Q: What does MACE-MPA-0 (machine-learned potential) give for Ba3Fe2O5Se (space group P4/mmm)?
A: The Voigt–Reuss–Hill shear modulus is 35.25 GPa, the Young's modulus E in the Hill approximation is 92.67 GPa, the elastic stiffness c11 is 140.5 GPa, the elastic stiffness c12 is 86.91 GPa, the elastic stiffness c13 is 46.04 GPa and the elastic stiffness c33 is 122.0 GPa.

As measured, InN (P63mc) has a nanoindentation hardness of 8.8 GPa (295 K, nanoindentation on the basal faces).
Task: estimate the DFT (PBEsol) result for zinc-blende InN.
Answer: Voigt–Reuss–Hill shear modulus 52.73 GPa, Young's modulus E in the Hill approximation 140.0 GPa, energy difference ΔE with respect to the wurtzite phase 10.72 meV per atom, polycrystalline Poisson's ratio ν (Hill average) 0.328, Vickers hardness HV from an empirical formula 7.963 GPa and aggregate compressional wave velocity VP 5.460 km/s

Task: estimate the PET-OMAD-S (machine-learned potential) result for Zr4AgCu (space group C2/m).
Answer: Voigt–Reuss–Hill shear modulus 34.62 GPa, Young's modulus E in the Hill approximation 93.66 GPa, polycrystalline Poisson's ratio ν (Hill average) 0.353, aggregate compressional wave velocity VP 4.493 km/s, isotropic aggregate VS 2.143 km/s and Debye temperature from elastic constants 265.7 K

Experiment gives Se (P3121) a shear modulus of 9.2 GPa (trigonal, isotropic value for single-crystal data), a Young's modulus of 23.4 GPa (hexagonal, isotropic average from single-crystal elastic constants, ultrasonics), a C11 of 18.7 GPa (hexagonal, single crystal, 300 K), a C12 of 7.1 GPa (hexagonal, single crystal, 300 K) and a C13 of 26.2 GPa (hexagonal, single crystal, 300 K).
Q: What does DFT-LDA give for Se (space group P3121)?
A: The Voigt–Reuss–Hill shear modulus is 26.29 GPa, the Young's modulus E in the Hill approximation is 64.43 GPa, the elastic stiffness c11 is 53.51 GPa, the elastic stiffness c12 is 15.18 GPa and the elastic stiffness c13 is 34.99 GPa.